CsRb2I3Br6 in C2/m | PET-OMat-S (machine-learned potential) | bulk modulus B 8 GPa
orthorhombic AgTe<sub>3</sub>I in Pmna, Bi-on-Te substitution (BiTe) (3-fold site), on 1 of 24 sublattice sites | HSE06 hybrid DFT | theoretical largest gap near E<sub>F</sub> 1.222 eV | theoretical E<sub>gap</sub> (HOMO-LUMO) 0.000 eV
NdIrInAl2Ga2 in P-4m2 | mBEEF | mean density of states in a window of roughly ±0.4 eV centred on E<sub>F</sub> 0.445 states/eV per atom | spin polarisation of the electronic states near the Fermi level 35.59 % | largest atomic spin magnetic moment 2.910 Bohr magnetons
rhombohedral Sc<sub>2</sub>MnMoO<sub>6</sub> in R3 | rSCAN | mean density of states in a window of roughly ±0.4 eV centred on E<sub>F</sub> 0.461 states/eV per atom | spin polarisation of the electronic states near the Fermi level -2.36 % | largest atomic spin magnetic moment 4.364 Bohr magnetons
tetragonal Ag<sub>9</sub>Al<sub>2</sub>Sn in P4/mmm, neutral Ag-site vacancy (VAg) (site 2 of 4), 24-atom supercell, elemental reference states | HSE06 hybrid DFT (remark: doubtful: it includes the strain energy of another functional's geometry) | E<sub>f</sub> 0.80 eV
tetragonal Sc<sub>2</sub>IrAl(110) surface in P4/mmm, d<sub>slab</sub> = 7.0 Å | DFT (PBEsol) | E<sub>surf</sub> 1.59 J m⁻²
orthorhombic K<sub>3</sub>NbSe<sub>2</sub>Te<sub>2</sub>(110) surface in Fmm2, d<sub>slab</sub> = 20.2 Å | PET-OMat-S (machine-learned potential) | E<sub>surf</sub> 0.15 J m⁻²
trigonal NiAuSnSb in P3m1 | HISS | mean density of states in a window of roughly ±0.4 eV centred on E<sub>F</sub> 0.281 states/eV per atom
3R β-CuCNS, Te-on-Cu substitution (TeCu), on 1 of 8 sublattice sites | HSE06 hybrid DFT | theoretical largest gap near E<sub>F</sub> 1.343 eV | theoretical E<sub>gap</sub> (HOMO-LUMO) 1.173 eV | net spin magnetization integrated over the cell 1 Bohr magnetons; vs expt.: undoped CuCNS (beta, hexagonal (rhombohedral), R3m): band gap = 3.6 eV (powder, UV-visible absorption)
CuAsF5 in C2/c, S substituting for F (next to 1 As), 1 in 20 | PBEsol+DMFT (remark: not the ground state) | maximum long-time d-shell magnetic moment in the paramagnetic phase 0.993 Bohr magnetons | largest instantaneous d-shell magnetic moment 1.049 Bohr magnetons
monoclinic Ta<sub>6</sub>Nb<sub>5</sub> in C2/m, neutral Nb-site vacancy (VNb) (next to 3 Nb and 5 Ta), 33-atom supercell, Ta-rich conditions | PET-OMAD-S (machine-learned potential) | E<sub>f</sub> 2.84 eV
palmierite-type strontium orthovanadate, Te-on-vanadium substitution (Te<sub>V</sub>), on 1 of 4 sublattice sites | TM (remark: doubtful: it includes the strain energy of another functional's geometry) | energy of substitution 6.88 eV